AM05 gives TiMoN$_2$ (#194) (-3% biaxial strain in the (0001) plane) an atomic volume of 9.2 Å^3/atom. PBEsol predicts that CoNiO2 (P4/mmm) (remark: not the ground state) has an atomic volume of 8.8 Å^3/atom. PBE predicts that Ta$_4$Co$_2$C (#227) has an atomic volume of 14.1 Å^3/atom. MACE-MPA-0 (machine-learned potential) predicts that VMnAlC (#156) (P3m1 order with 33% unlike pairs) has an atomic volume of 11.5 Å^3/atom. PET-OMat-S (machine-learned potential) predicts that In$_5$AlSb$_6$ (#8) (-0.75% uniaxial strain along [010]) has an atomic volume of 35.3 Å^3/atom. PBEsol gives In3GaN4 (P3m1) (+1.5% biaxial strain in the (0001) plane) an atomic volume of 14.7 Å^3/atom. PET-MAD-S 1.6 (machine-learned potential) gives HfMo2CN2 (P3m1) (at 2 GPa) an atomic volume of 12.4 Å^3/atom. LDA gives SiGe$_3$ (#115) an atomic volume of 21.2 Å^3/atom. r2SCAN+D3(BJ) gives WSeTe (#186) an atomic volume of 22.8 Å^3/atom. PBEsol predicts that Cd$_2$SeTe (#156) has an atomic volume of 31.2 Å^3/atom. PET-MAD-S 1.6 (machine-learned potential) predicts that GeSc2Te4 (R-3m) has an atomic volume of 32.5 Å^3/atom. r2SCAN gives Ni5Zn4Ga (P4/m) (-3.6% uniaxial strain along [001]) an atomic volume of 11.6 Å^3/atom. AM05 gives NbWV$_2$Ge$_8$ (#47) an atomic volume of 14.9 Å^3/atom. LDA gives vacancy-ordered double perovskite Cs$_2$SnCl$_6$ (#225) an atomic volume of 28.0 Å^3/atom. In the lab, it shows a volume of 30.77 Å³/atom (diffraction). PBE+D3 predicts that In$_2$PAs (#115) (+2% uniaxial strain along [100]) has an atomic volume of 28.0 Å^3/atom. PBE gives cubic double perovskite Sr$_2$AlTaO$_6$ an atomic volume of 12.1 Å^3/atom. PBEsol predicts that 3R-ScCuO$_2$ has an atomic volume of 12.6 Å^3/atom. In the lab, it shows a volume of 12.75 Å³/atom (diffraction). MEAM (force field) predicts that Mn$_3$Fe$_2$Ni$_5$ (#123) (-0.75% biaxial strain in the (001) plane) has an atomic volume of 11.7 Å^3/atom. PET-OMat-S (machine-learned potential) predicts that Pt$_2$SiGe (#26) (-0.5% biaxial strain in the (001) plane) has an atomic volume of 16.0 Å^3/atom. PBEsol predicts that LaSnPb2 (P4/mmm) has an atomic volume of 28.1 Å^3/atom. PBEsol predicts that KPrH$_2$ (#164) (at 1.5 GPa) has an atomic volume of 16.5 Å^3/atom. PET-OMat-S (machine-learned potential) predicts that PtInAl (#216) (+2.4% biaxial strain in the (001) plane) has an atomic volume of 20.5 Å^3/atom. PBE gives LiMn$_2$S$_4$ (#227) an atomic volume of 17.1 Å^3/atom. MACE-MPA-0+D3(BJ) (machine-learned potential) predicts that PbTiO$_2$S (#123) has an atomic volume of 15.2 Å^3/atom.